Calculated properties

FeN (iron mononitride) (space group #216) was studied in HSE06, where its mean linear thermal expansion at 300 K in the full quasi-harmonic approximation by HSE06 equals 2.8 10⁻⁶/K and its share of the positive part of the expansion at 300 K that modes with a negative Grüneisen parameter cancel, by HSE06 equals 26 %.
Within G₀W₀@r2SCAN, with spin-orbit coupling where it matters, averaged at 300 K, over all directions, AgInGeSe4 (space group I-4) is found to have a mean electron mass by G0W0 of 0.163 mₑ.
Ti$_3$VO$_8$ (space group #21) was studied in r2SCAN+U (remark: the magnetic order is undecided), where its largest atomic moment equals 0.78 μB, its magnetisation equals 0.08 T and its lead of parallel spins over the best other order equals 0.0 meV per magnetic atom.
Within r2SCAN, HT-TiPtGe (space group Pnma) is found to have a density of 11.22 g/cm³, an energy above competing phases of 131 meV/atom, a cohesive energy of 5.59 eV/atom and a states at Fermi level of 0.12 per eV per atom.
Within r2SCAN, V2SiC (space group P63/mmc) is found to have a shear modulus of 130 GPa and a Young's modulus of 326 GPa.
Li$_3$AgS$_2$ (space group #72) was studied in HSE06, where its theoretical least direct gap equals 3.19 eV, its density equals 3.09 g/cm³ and its energy above competing phases equals 10 meV/atom.
In experiments on Cr2B (I4/mcm), the volume is 9.67 Å³/atom (diffraction). Within r2SCAN, CuAl2-type dichromium boride is found to have a volume of 9 Å³/atom.
SrAu$_2$GeS$_4$ (space group #23) was studied in HSE06, where its theoretical least direct gap equals 1.81 eV.
RbNb$_3$O$_6$(TeO$_3$)$_2$ (space group #57) was studied in r2SCANh, where its volume equals 15 Å³/atom.
Ti$_2$S (space group #58) (wavelength: 633, thickness: 10) was studied in PBEsol, for the best-conducting or the mean polarisation (remark: above a zero of ε1 at 1.20 eV that is too damped to count), where its energy of the lowest plasmon for the best-conducting or the mean polarisation equals 20.43 eV.
The (0001) face of Co$_4$Ni$_7$Cu (space group #164) was studied in r2SCAN, where its surface energy equals 1.7 J/m2.
Within r2SCAN, the (001) face of Rb$_2$Zn$_3$S$_4$ (space group #72) is found to have a surface energy of 0.3 J/m2.
Within r2SCAN+D4, the (01-18) surface of La2Ga2Se (space group R-3m) is found to have a work function of 3.3 eV.
Y$_2$CuGe$_4$O$_{12}$ (space group #2) was studied in r2SCAN+U, where its theoretical band gap equals 2.6 eV.
Cu$_2$Ga$_2$TeSe$_3$ (space group #5) was studied in strained cells' levels (r2SCAN, without spin-orbit coupling), where its electrons' deformation potential equals 6.4 eV.
Within r2SCAN, La$_2$Cu$_2$Sn (space group #65) is found to have a volume of 24 Å³/atom.